Computed values

Formula  Space group  System  lab value  Theory  Remark  Result
Pd2GaSb  #31  (100) facet, 3.7 Å film  -  PBEsol  -  surface energy per unit area 1.07 J/m²
ordered GeAs0.5P0.5  -  silicon-for-arsenic substitution (site 3 of 3) in a sheet, 11.1% Si  -  HSE03  doubtful  electron affinity χ 4.78 eV
SnGe3S6Se2  R-3m  -  -  LDA  doubtful: differences from other cells or methods may come from unequal k-meshes, smearings or other settings  elastic modulus C44 26.77 GPa
CsSc3Au2Te6  #12  (110) facet, 8.0 Å film  -  optB88-vdW  -  electron affinity χ 4.22 eV
Hf6C5  #12  neutral hydrogen interstitial defect, 33-atom cell, C-rich  -  PET-OMAD-S (machine-learned potential)  -  ΔEf -0.99 eV
TiCr2Si6  C222  (001) surface, 12.7 Å film  -  rVV10  doubtful: it includes the strain energy of another functional's geometry  surface energy per unit area 2.07 J/m²
NiFe  R-3m  (10-10) surface, 4.3 Å film  -  PBEsol  -  workfunction 4.71 eV
LaIrSi3  #107  (100) facet, 8.6 Å film  -  PBE  -  surface energy per unit area 1.22 J/m²
TiNbN2  #187  (11-20) facet, 7.3 Å film  -  PBE  -  mean NN distance 2.078 Å; z_max − z_min of the slab's atomic positions 5.739 Å; closest atom–atom distance 1.963 Å
Na2MgSiO4  Pc  -  volume 12.65 Å³/atom (diffraction)  r2SCAN  -  atomic volume 12.5 Å³ per atom
PbFBr  P4/nmm  sheet, 2 layers  -  LDA  -  calculated lowest direct bandgap 2.575 eV
LiGaSSe  #31  arsenic-for-selenium substitution, 12.5% As  -  PBEsol  doubtful  net spin magnetization integrated over the cell 1 μB
YSc2AlN4  P2/m  -  -  PET-OMAD-S (machine-learned potential)  -  atomic volume 11.4 Å³ per atom
ordered In0.75Ga0.25Se  #6  -  -  PBE+D3  doubtful: the gap is so narrow that the bands may be inverted  average electron effective mass 0.07 m_e
TaReSi4  #12  -  -  PBE  -  atomic volume 13.9 Å³ per atom
C40 niobium disilicide  -  (0001) facet, 8.8 Å film  -  PBE  doubtful: it includes the strain energy of another functional's geometry  surface energy per unit area 2.24 J/m²
Hf4CoIr3Sb4  #215  tellurium-for-antimony substitution, 1 in 8  -  r2SCAN  -  unit cell dimension a 6.239 Å; average nearest-neighbor distance at the 10-coordinate dopant site 2.967 Å; change in average atomic volume 0.331 %
InSbSeSTe  -  nanosheet  -  PBEsol  doubtful  electron affinity χ 5.10 eV
Sc2InAl3N6  P31m  (10-10) surface, 14.8 Å film  -  PBE  -  electron affinity χ 2.14 eV
In2S3  R-3c  -  a = 6.561, c = 17.57 Å (diffraction)  PBEsol  -  unit cell dimension a 6.574 Å; c lattice constant 17.61 Å
cubic perovskite strontium tin oxide  -  -  SrSnO3 (perovskite, Pnma): density 6.434 g/cm³ (from unit-cell volume)  PBEsol  -  unit cell dimension a 4.064 Å; density ρ 6.291 g/cm^3; mean NN distance 2.200 Å; average distance between Sr and its 12 nearest neighbours 2.874 Å
TaSiC2  #156  (11-20) facet, 9.6 Å film  -  PBEsol  -  mean NN distance 1.910 Å; z_max − z_min of the slab's atomic positions 8.226 Å; closest atom–atom distance 1.809 Å
Ta2VSi6  C222  (001) surface, 13.0 Å film  -  PBE  -  mean NN distance 2.547 Å; z_max − z_min of the slab's atomic positions 10.96 Å; closest atom–atom distance 2.512 Å
In2CO  P-6m2  (11-20) surface, 7.7 Å film  -  PBEsol  -  mean NN distance 2.163 Å; z_max − z_min of the slab's atomic positions 6.379 Å; closest atom–atom distance 2.127 Å
Al6AsP5  #157  -  -  PBE  -  one-third of the trace of the high-frequency dielectric tensor 8.414
IrCo2Al  Immm  (010) surface, 8.2 Å film  -  PBEsol  -  mean NN distance 2.455 Å; z_max − z_min of the slab's atomic positions 6.949 Å; closest atom–atom distance 2.396 Å
V2HfSi  Fm-3m  -  -  PBE  doubtful: it includes the strain energy of another functional's geometry  ΔHf -0.10 eV per atom
polar orthorhombic zirconium oxide  -  (100) facet, 10.6 Å film  ZrO2 (monoclinic, P21/c): mean surface energy 2.9 J/m² (surface enthalpy, hydrated surface, averaged over facets, calorimetry on nanoparticles)  rigid-ion Morse (force field)  -  surface energy per unit area 2.06 J/m²
lithium fluoride  -  sulfur-for-fluorine substitution, 1 in 16  -  PBEsol  -  unit cell dimension a 4.116 Å; average nearest-neighbor distance at the 6-coordinate dopant site 2.273 Å; change in average atomic volume 8.699 %
SnSiGeN4  P21/m  -  -  PBEsol  doubtful  hole effective mass (harmonic mean over directions) 1.759 m_e
indium(II) selenide  #58  (010) facet, 11.1 Å film  -  PBEsol  -  mean NN distance 2.716 Å; z_max − z_min of the slab's atomic positions 8.335 Å; closest atom–atom distance 2.651 Å
Rh2O3(II)-type indium sesquioxide  -  -  In2O3 (Ia-3): formation enthalpy -221.3 kcal/mol (298 K)  r2SCAN+D3(BJ)  -  ΔHf -1.86 eV per atom